At the SOGGA level, Zr substituting for Nb in Sr2InNbO6 (space group P21/c) (1 in 4) (remark: doubtful: the moment doesn't fit the electron count, so bands are partly filled on this k-mesh) shows a total spin magnetic moment of the cell of 0.867 μB and a max. atomic spin moment m_s of 0.073 μB. According to HSE06+D3(BJ), a sheet of TaSn3S4Se4 (space group Pm) (3 layers) has a calculated bandgap energy of 0.00 eV. At the HSE level, KSnBr3 (space group Cmcm) shows a calculated widest band gap in the vicinity of the Fermi level of 2.776 eV and a calculated gap between the highest occupied and lowest unoccupied levels of 2.776 eV. At the r²SCAN level, the (10-10) surface of ScPtNiGa (space group P63mc) (7.2 Å film) shows a work function φ of 3.97 eV. At the r²SCAN level, Cu2Pt2NiAl5 (space group Amm2) shows a ρ_calc of 8.829 g/cm3, an average nearest-neighbor distance of 2.553 Å, a lattice constant a of 3.203 Å, a unit-cell parameter b of 4.077 Å, a cell parameter along the c axis of 20.48 Å and a mean bond length at the Cu site for 8-fold coordination of 2.590 Å. According to r²SCAN, the (100) surface of RhPdAs (space group P4/nmm) (7.7 Å film) has a N(E) within ~0.2 eV of E_F of 0.480 states/eV per atom. At the AM05 level, the point defect Ir_{Pd} in NiAs-type PdTe (1 of 16 replaced) shows a N(E) within ~0.4 eV of E_F of 0.532 states/eV per atom. According to PET-OMat-S (machine-learned potential), Mg4PdZn2 (space group R-3m) has a ΔH_f of -0.25 eV per atom. According to DFT-LDA, Ni3Sn (space group I4/mmm) (remark: doubtful: it includes the strain energy of another functional's geometry) has a ΔH_f of -0.10 eV per atom. As measured, Ni3Sn (P63/mmc) has a formation enthalpy of -93.8 kJ/mol. According to r²SCAN, the neutral point defect Se_{V} (site 1 of 3) in V5Se8 (space group C2/m) (26 atoms/cell) (remark: doubtful) has a N(E) within ~0.4 eV of E_F of 0.365 states/eV per atom, a spin polarisation of the electronic states near the Fermi level of 79.49 %, a total spin magnetic moment of the cell of 16.5 μB and a max. atomic spin moment m_s of 1.974 μB. At the HSE level, a neutral Li interstitial in K3ZnF6 (space group I4/m) (30-atom cell, from the pure elements) (remark: doubtful: it includes the strain energy of another functional's geometry) shows a formation energy of -6.06 eV. According to WC, the (110) facet of CoNi5Cu4 (space group P4/mmm) (7.0 Å thick film) has a calculated bandgap energy of 0.00 eV.